klebelsbergite (Sb₄O₁₀SH₂); r2SCAN meta-GGA; atomic volume 14.5 Å^3/atom; vs observed: volume 14.23 Å³/atom (diffraction)
orthorhombic Hf₃GeP₂ (Immm); r2SCAN meta-GGA; reflection dip wavelength λ_dip 650 nm; reflectance at the dip 40 %
AcIO5 (C2/c); r2SCAN meta-GGA; computed bandgap 2.01 eV
cubic Ni₁₆Mn₆As₇ (Fm3̄m); r2SCAN meta-GGA; modulus of rigidity 74.9 GPa; Young's modulus 196 GPa; Poisson's ratio ν 0.31; volumetric mass density 8.33 g/cc; bulk modulus (K) 172 GPa; elastic anisotropy index Aᵁ 0.01
MgSn3 (Pm-3m); r2SCAN meta-GGA; D(EF) 0.34 per eV per atom
orthorhombic CuRb₂CsCl₅ (Ibam); r2SCAN+rVV10; electron effective mass me* along the c direction 30 m_e; electron effective mass along the a axis 39 m_e
orthorhombic Ga₃SrBa (Cmcm); r2SCAN meta-GGA; formation energy -0.54 eV atom⁻¹
tetragonal PtBa₂RbO₄ (I4/mmm); r2SCAN shifted to the HSE06 gap; long-wavelength refractive index 2.17; ε_inf 4.72; refractive index n (λ = 589 nm) 2.34; Δn (long-wavelength limit) 0.199; refractive-index anisotropy at 589 nm 0.347; photon energy at which the direct absorption coefficient reaches 1 μm⁻¹ 1.63 eV
monoclinic NpAg₂K₂Te₄ (C2/m); r2SCAN+rVV10; ΔE_hull 0.0 meV per atom; cohesive energy 3.50 eV atom⁻¹; volumetric mass density 6.11 g/cc; E_form (SOC) -0.921 eV atom⁻¹
trigonal Zn₂Ni₃Sb (P3̄m1); r2SCAN meta-GGA; D(EF) 0.44 per eV per atom
trigonal PdNaIO₆ (P312); r2SCAN meta-GGA; energy separation between the two highest valence bands 0.04 eV
SrPaCl6 (C2/m); r2SCAN+rVV10; computed bandgap 1.21 eV